Computed values

With r²SCAN, we obtain for delafossite PdCoO2 [R-3m] a volume of 10.3 A^3/atom.
With r²SCAN, we obtain for ordered Sc0.5Al0.5N [No. 8] (uniaxially strained by +1.5% along [001]) a volume of 12.2 A^3/atom.
With PET-OMAD-S (machine-learned potential), we obtain for BaSrTi2O6 [No. 6] a volume of 12.3 A^3/atom.
Calculations on ZrSi2O6 [No. 21] (under an applied pressure of 1.5 GPa) with GGA-PBEsol yield a volume of 17.0 A^3/atom.
With MACE-MPA-0+D3(BJ) (machine-learned potential), we obtain for LiBiZr2O6 [No. 123] a volume of 14.2 A^3/atom.
Calculations on Cu2AlGaO4 [No. 162] with GGA-PBEsol yield a volume of 10.4 A^3/atom.
Measurements on unstrained CuGaSe2 (I-42d) find a volume of 21.76 Å³/atom (293 K, diffraction). Calculations on chalcopyrite CuGaSe2 (uniaxially strained by -1% along [001]) with PBEsol+D3(BJ) yield a volume of 21.4 A^3/atom.
Calculations on Zn2HfSnO6 [No. 14] ((010) in-plane biaxial strain of -1.5%) with GGA-PBEsol yield a volume of 10.9 A^3/atom.
With GGA-PBE, we obtain for LaRu2Ge2 [No. 139] ((110) in-plane biaxial strain of -1%) a volume of 19.0 A^3/atom.
As measured, IrSi (Pnma) has a volume of 13.99 Å³/atom (diffraction). With PET-OMat-S (machine-learned potential), we obtain for IrSi [No. 221] a volume of 13.5 A^3/atom.
Calculations on ScSb3Se4Te2 [R3m] (-1% uniaxial strain along [0001]) with PBE+D3(BJ) yield a volume of 27.0 A^3/atom.
In experiments on Cu (Fm-3m) at ambient pressure, the volume is 11.81 Å³/atom (diffraction). Calculations on Cu (under an applied pressure of 5 GPa) with rSCAN yield a volume of 11.2 A^3/atom.
With MACE-MPA-0 (machine-learned potential), we obtain for PdNiGe2 [No. 31] ((010) in-plane biaxial strain of -1.6%) a volume of 14.9 A^3/atom.
Calculations on Ge2CO6 [No. 5] with MACE-MPA-0 (machine-learned potential) yield a volume of 11.7 A^3/atom.
With SevenNet-0 (machine-learned potential), we obtain for ordered Mg0.25Zn0.75O [No. 156] a volume of 12.4 A^3/atom.
Calculations on TiCoIrAl [No. 47] ((010) in-plane biaxial strain of +1%) with SevenNet-l3i5 (machine-learned potential) yield a volume of 13.6 A^3/atom.
With SevenNet-l3i5 (machine-learned potential), we obtain for CoPd3Ni2 [No. 12] (uniaxially strained by -3% along [001]) a volume of 13.4 A^3/atom.
Calculations on Ca2PbSnO6 [P4/mmm] with GGA-PBEsol yield a volume of 13.9 A^3/atom.
In the lab, Al2Se3 (Cc) shows a volume of 24.63 Å³/atom (diffraction). Calculations on Al2Se3 [No. 12] with PBE+D3 yield a volume of 22.4 A^3/atom.
With PET-OMAD-S (machine-learned potential), we obtain for In3Ga3P4As2 [No. 8] a volume of 23.6 A^3/atom.
Calculations on ordered Si0.5Sn0.5 [No. 119] with LDA yield a volume of 20.6 A^3/atom.
With SevenNet-l3i5 (machine-learned potential), we obtain for TiMo2AlCo8 [P3m1] a volume of 12.1 A^3/atom.
Experimentally, unstrained BaTiO3 (Amm2) has a volume of 12.85 Å³/atom (diffraction). With GGA-PBEsol, we obtain for BaTiO3 [Amm2] (-1.6% biaxial strain in the (001) plane) a volume of 12.6 A^3/atom.
Calculations on SnWO5 [Pm] with GGA-PBEsol yield a volume of 13.6 A^3/atom.
Experimentally, Pt3Fe (Pm-3m) has a volume of 14.42 Å³/atom (diffraction). With MACE-MPA-0 (machine-learned potential), we obtain for L12 Pt3Fe (remark: not the ground state) a volume of 15.0 A^3/atom.
Calculations on GeSnSSe [No. 160] ((0001) in-plane biaxial strain of +2%) with PET-OMat-S (machine-learned potential) yield a volume of 25.0 A^3/atom.
Calculations on PbZnSe2 [P3m1] with GGA-PBEsol yield a volume of 29.0 A^3/atom.
With GGA-PBEsol, we obtain for CaCu5 [P6/mmm] a volume of 14.5 A^3/atom.
With GGA-PBE, we obtain for Ge2Si [No. 63] a volume of 22.7 A^3/atom.
Calculations on TaVCN [No. 25] (uniaxially strained by -0.75% along [100]) with r²SCAN yield a volume of 10.0 A^3/atom.
Calculations on MgHfHg6 [No. 187] (uniaxially strained by -0.75% along [0001]) with r²SCAN yield a volume of 21.5 A^3/atom.
Calculations on VWN2 [No. 25] with GGA-PBEsol yield a volume of 9.3 A^3/atom.